Computed values

At the PBEsol level, In4GaP3Sb2 (R3m) (+1.5% biaxial strain in the (0001) plane, other dimensions held) shows an average nearest-neighbour interatomic distance of 2.595 Å, a minimum first-shell distance around Sb of 2.660 Å and a largest Sb–ligand distance in the first coordination shell of 2.831 Å.
According to PBEsol, cubic caesium cadmium chloride (Pm3̄m) (under biaxial strain of +2% in the (001) plane) has a static dielectric constant κ of 14.9.
According to PBEsol, α-cristobalite GeO2 (P41212) has a lowest zone-centre optic mode frequency (negative when imaginary) of 71.40 cm^-1.
At the LDA level, Na2GeO3 (Cmc21) (at 10 GPa) shows a cell volume per atom of 11.6 Å³ per atom. Measurements on Na2GeO3 (Cmc21) at ambient pressure find a volume of 13.78 Å³/atom (diffraction).
At the PBEsol level, a 2D sheet of germanium(II) oxide shows a conduction band minimum below the vacuum level of 3.50 eV.
According to PBEsol, delafossite PdCoO₂ (R3̄m) has a cell volume per atom of 10.1 Å³ per atom.
At the PBEsol level, CaPbF₄ (R3̄m) (+2% biaxial strain in (0001), no Poisson relaxation) shows a computed minimum vertical band gap of 4.865 eV.
According to r²SCAN, a sheet of BiGe2SbS5 (+0.75% biaxial strain in its plane) has a ΔE vs. the undeformed cell of 0.941 meV/atom and an avg. in-plane σ_2D (tension > 0) of 1.349 N/m.
According to PBE, tetragonal calcium titanium oxide (uniaxially strained by +1.5% along [100]) has a ΔE vs. the undeformed cell of 1.753 meV/atom and a σ (uniaxial, tension positive) of 3.328 GPa.
According to PBE+U, sidorenkite (Na₃MnCPO₇) (uniaxially strained by -2% along [001]) has a magnetic moment of 0.38 Bohr magnetons per atom.
At the PBE+U level, Gd4CoAl (F-43m) shows a computed k-mesh bandgap (can be wider than the actual bandgap, values under 0.1 eV given as 0) of 0.00 eV.
According to rVV10, ordered W₀.₇₅Mo₀.₂₅S₂ (P6̄m2) has a bulk elastic modulus of 59 GPa.
At the LDA level, CuAu-I ordered Ga₀.₅In₀.₅As (under biaxial strain of +0.5% in the (001) plane) (remark: without LO-TO splitting) shows a highest optical phonon frequency at Γ of 242 cm^-1.
At the PBE level, a 2D sheet of ordered BiBrCl₀.₅I₁.₅ shows a unit cell dimension a of 7.597 Å, a lattice parameter b of 13.01 Å, an average nearest-neighbour interatomic distance of 2.922 Å and a separation of the outermost nuclei along the surface normal of 3.817 Å.
At the PET-MAD-S 1.6+D3(BJ) (machine-learned potential) level, ordered In₀.₂₅Ga₀.₇₅Te (P3m1) shows a lowest zone-centre optic mode frequency (negative when imaginary) of 11.35 cm^-1.
At the LDA level, ordered SnS₀.₅Se₁.₅ (P3m1) shows an electronic density of states near the Fermi level (within about 0.2 eV) of 0.424 states/eV per atom.